Calculated properties

At the DFT-HSE06 level, a neutral Mg vacancy (site 1 of 4) in Mg7NiO8 (P4/mmm) (32-atom cell) (remark: doubtful: a hybrid seldom loses a moment, so this one has probably kept a false state from its start) shows a computed largest energy gap near the Fermi level of 3.414 eV, a computed HOMO-LUMO energy gap ΔEHL of 0.000 eV, a total magnetic moment per cell of 0.000 Bohr magnetons and a largest atomic spin magnetic moment of 0.005 Bohr magnetons.

According to DFT-PBEsol, rhombohedral BeS2Se2Zn3 (No. 160) has a θD^el of 345.1 K.

At the DFT-PBEsol level, the (110) surface of Hf2Ti3CN4 (I4mm) (6.5 Å film) shows a γ_surf of 1.5 J m⁻².

At the optPBE-vdW level, a Mn atom occupying a Si lattice site in wurtz-stannite CdCu2S4Si (substituted fraction x = 1/4) shows a total magnetic moment per cell of 2.999 Bohr magnetons and a largest atomic spin magnetic moment of 3.283 Bohr magnetons.

At the DFT-PBEsol level, a neutral Ga interstitial in rhombohedral Cr3GaSe8Zn2 (No. 166) (periodic cell with 28 atoms) (remark: not the ground state; doubtful: the moment doesn't fit the electron count, so bands are partly filled on this k-mesh) shows a total magnetic moment per cell of 16.76 Bohr magnetons and a largest atomic spin magnetic moment of 2.755 Bohr magnetons.

At the DFT-PBEsol level, the neutral B interstitial in monoclinic Au3In4 (No. 12) (periodic cell with 28 atoms) shows a density of states within about 0.4 eV of the Fermi energy of 0.351 states/eV per atom.

In experiments on SrTeO4 (Pbcn), the volume is 15.40 Å³/atom (295 K, diffraction). According to DFT-PBEsol, SrTeO4 (Pbcn) has a volume per atom of 15 Å3/atom.

According to HSE12s, the orthorhombic ordered CsCuS0.5Se0.5 (010) surface (No. 38) (film 5.4 angstroms in thickness) has a computed energy band gap of 2.3 eV.

According to PBEsol+D3(BJ), a Si atom occupying a Ga lattice site in rhombohedral F6GaTl (No. 148) (substituted fraction x = 1/4) (remark: doubtful) has a total magnetic moment per cell of 0.346 Bohr magnetons and a largest atomic spin magnetic moment of 0.041 Bohr magnetons.

At the MACE-MPA-0 (machine-learned potential) level, a neutral Si vacancy defect in tetragonal Ni2PSiY (No. 107) (relative to the pure elements, supercell of 25 atoms) shows a formation enthalpy of 2.3 eV.

According to DFT-HSE06, a thin (110)-oriented layer of CuTi4Zn (roughly 10 Å in thickness, outermost Cu sites occupied by Ag) has a net magnetization of 0.4 μB per atom.

According to r²SCAN+SOC, the (110) surface of MgIrAgIn (F-43m) (6.8 Å film) has a computed energy band gap of 0.0 eV.